First-principles data

Crystal, Symmetry, Case, Theory, Volume [Å³ per atom], experiment
ordered PbS0.5Te0.5, Pm, -, DFT-PBEsol, 30.9, -
zinc-blende aluminium arsenide, -, -1.2% uniaxial strain along [001], PBE+D3(BJ), 22.8, unstrained AlAs (F-43m): volume = 22.67 Å³/atom (diffraction)
ordered Rb0.5K0.5AlF4, Cmmm, -, PET-MAD-S 1.6+D3(BJ) (machine-learned potential), 13.2, -
Pb2SbTaO6, P4/mmm, -, DFT-PBE, 14.7, -
Sc5B2N7, C2/m, -, DFT-PBEsol, 10.8, -
TeSe3, P4/mmm, -, DFT (r2SCAN), 24.9, -
Cu2AlGaS4, I-4, -, DFT-PBEsol, 18.4, -
rutile tin(IV) oxide, P42/mnm, -1.6% biaxial strain in the (001) plane, revTPSS, 12.1, unstrained SnO2 (P42/mnm): volume = 11.92 Å³/atom (diffraction)